r²SCAN predicts that Y4AuS2 (Cmcm, No. 63) has a ρ of 6.05 g/cm3, an E_hull (compound itself excluded from the hull) of 1 meV per atom, an energy of cohesion of 5.30 eV atom⁻¹ and a density of states at the Fermi level of 0.44 per eV per atom.
r²SCAN gives the (100) face of Ir3Si4 (Pnma, No. 62) an E_surf of 1.66 J m⁻².
HSE06 with spin-orbit coupling where it matters, averaged at 300 K, over all directions gives silver aluminum ditelluride (I-42d, No. 122) an average hole effective mass (HSE06) of 0.51 m0.
In experiments on MgAl2O4 (Fd-3m), the shear modulus is 106 GPa (294 K, impulse excitation of vibration). In experiments on MgAl2O4 (spinel, Fd-3m), the Young's modulus is 275 GPa (ceramic, 298 K, grain size 50-200 um). r²SCAN gives MgAl2O4 (Pnma) a modulus of rigidity of 94 GPa and an E-modulus of 235 GPa.
r²SCAN gives Ni2GaSi (Fm-3m, No. 225) a ΔHf of -0.32 eV atom⁻¹.
r²SCAN+U gives Ba4Mn3Cr(SO4)8 (C2) a modulus of rigidity of 25 GPa and an E-modulus of 59 GPa.
the study of a defect (r²SCAN, against HSE06's band edges) predicts that Ne at an interstitial site (Ne_i) in BaBeO2 (R-3c, No. 167) has a defect formation energy for a midgap Fermi level, minimized over the allowed atomic chemical potentials of 0.70 eV and a formation energy of the interstitial with the Fermi level at midgap, referenced to the pure element of 0.70 eV.
r²SCAN predicts that beta-MgPd3 (Pm-3m) has a ΔHf of -0.47 eV atom⁻¹.
HSE06 with spin-orbit coupling gives Ge5Si3 (P-43m, No. 215) an offset of the lowest direct bandgap above the fundamental bandgap (HSE06 hybrid functional with spin–orbit interaction) of 0.05 eV and an Eg(HSE06) − Eg(HSE06+SOC) of 0.07 eV.
r²SCAN gives the (01-15) face of Lu2ZrWRu4 (R-3m, No. 166) an E_surf of 2.21 J m⁻².
r²SCAN gives Ti2Ga5Ge (P4/mmm, No. 123) a net spin moment of 0.00 Bohr magnetons per atom.
r²SCAN gives Sc2Co3Ga (P63/mmc) (remark: the magnetic order is undecided) a max. atomic moment of 1.68 μ_B, a μ_0M_s of 0.49 T, a magnitude of the spin polarisation P at the Fermi energy of 26 % and an E(lowest non-FM order) − E(FM) of 2 meV per magnetic atom.
HSE06+D3 predicts that In3O2(OH)4F (P2_1, No. 4) has a ΔHf of -1.49 eV atom⁻¹.
r²SCAN+rVV10 gives the (100) face of Rb3VSe4 (Pnma, No. 62) an E_surf of 0.35 J m⁻².
r²SCAN+rVV10 gives Zr3Te7 (Pmmn) a cell volume per atom of 31.6 Å^3/atom.
r²SCAN+rVV10 gives NaGaTi2O6 (Cmcm) a ΔHf of -2.84 eV atom⁻¹.